crystal & space group & system & functional & result & experiment \\
\hline
AlZnTa & Imma, orthorhombic & - & r²SCAN & incompressibility 169 GPa & - \\
AlCaAtO$_6$ & P-31c, trigonal & - & r²SCAN shifted to the HSE06 gap & direct-transition absorption onset at α = 1 × 10⁴ cm⁻¹ 3.34 eV; calculated blueshift of the absorption onset from the bandgap 0.32 eV; direct-transition absorption onset at α = 10 × 10⁴ cm⁻¹ 3.57 eV; linear absorption coefficient (direct transitions, 589 nm) 0.00 per μm; theoretical maximum power conversion efficiency of a 0.5 μm thick solar cell from direct absorption 1.9 % & - \\
LaNiCu & P-6m2 & - & r²SCAN & ω$_p$ 4.02 eV; Fermi-surface rms average of v$_F$ 4.37 ×10⁵ m/s; electrical resistivity times electron MFP 14.1 ×10⁻¹⁶ Ω m²; minimum plasma energy ħω_p 3.66 eV; maximum plasma frequency 4.19 eV; resistivity–mean free path product along the best axis 13.0 ×10⁻¹⁶ Ω m² & - \\
C$_4$H$_{10}$N$_4$Na$_2$O$_7$ & P-1, triclinic & - & r²SCAN+rVV10 shifted to the HSE06 gap & n at 589 nm along the indicatrix axis 7° from the crystallographic c axis 1.57; 589 nm refractive index along an indicatrix axis inclined at 44° to b 1.61; refractive index n at 38° from [100] (λ = 589 nm) 1.86 & - \\
CuCa$_5$ & P4/mmm, tetragonal & - & r²SCAN & electron count per formula unit in the interstitial region 0.21 & - \\
BiAu$_4$Pd$_3$ & I4/mmm, tetragonal & - & r²SCAN & Re(ε) at 633 nm -9.4; imaginary permittivity ε″ at 633 nm 20 & - \\
Rh$_2$Sb & Pnma, orthorhombic & - & r²SCAN & color coordinate L* 79; CIE 1976 a* coordinate -2; b* value 5; C* (CIELAB color) 6 & - \\
NiNb$_4$P & P4/mcc, tetragonal & - & r²SCAN & N(E$_F$) 0.72 per eV per atom & - \\
gamma-tantalum oxynitride & - & - & HSE06 & calculated minimum vertical gap between the valence and conduction bands 3.66 eV; calculated band gap including spin-orbit coupling 3.40 eV; calculated SOC-corrected minimum direct gap 3.66 eV & smallest direct gap 2.59 eV (powder, optical), band gap 2.03 eV (powder, optical) \\
K2MnP4O12 & Cc & - & r²SCAN+U & energy above the ground-state hull 0.0 meV/atom; ρ$_{calc}$ 2.78 g/cm^3 & - \\
Li$_{15}$N$_8$H$_9$ & Pc, monoclinic & - & r²SCAN & E$_f$ -0.57 eV/atom & - \\
RhAc$_2$Br & R-3m, rhombohedral & - & r²SCAN+rVV10 & N(E$_F$) 0.20 per eV per atom & - \\
Ni$_2$Mg$_3$Gd$_2$ & Cmmm, orthorhombic & recoil-free γ-ray resonance absorption by gadolinium-155 & r²SCAN & gadolinium isomer shift δ$_{IS}$ (rel. to source in SmPd$_3$ matrix) 0.13 mm/s; Mössbauer quadrupole coupling of gadolinium 1.52 mm/s; Gd-site V$_{zz}$ 3.46 ×10²¹ V/m²; (V$_{xx}$ − V$_{yy}$)/V$_{zz}$ at the Gd site 0.55 & - \\
Li3Eu2NbN4 & C2/c & 151Eu Mössbauer spectrum & r²SCAN & chemical isomer shift of europium with respect to EuF$_3$ -10.3 mm/s; Mössbauer quadrupole coupling of europium 28.45 mm/s; Eu-site V$_{zz}$ 22.6 ×10²¹ V/m²; (V$_{xx}$ − V$_{yy}$)/V$_{zz}$ at the Eu site 0.53 & - \\
GaZn$_5$Ir$_2$ & Immm, orthorhombic & - & r²SCAN & 5d-projected electron count per Ir site in the occupied bands 8.5; occupied Ir 5d band center relative to the Fermi level -2.99 eV; 3d-projected electron count per Zn site in the occupied bands 10; occupied Zn 3d band center relative to the Fermi level -7.61 eV; 4s-projected electron count per Ga site in the occupied bands 1.4; occupied Ga 4s band center relative to the Fermi level -7.06 eV & - \\
ScPt5Ga & P4/mmm & - & r²SCAN & Sc-site V$_{zz}$ -1.04 ×10²¹ V/m²; (V$_{xx}$ − V$_{yy}$)/V$_{zz}$ at the Sc site 0.00; magnitude of the Sc quadrupole coupling constant 5.53 MHz; highest ν$_{NQR}$(Sc) 1.19 MHz; Ga-site V$_{zz}$ 0.33 ×10²¹ V/m²; (V$_{xx}$ − V$_{yy}$)/V$_{zz}$ at the Ga site 0.00 & - \\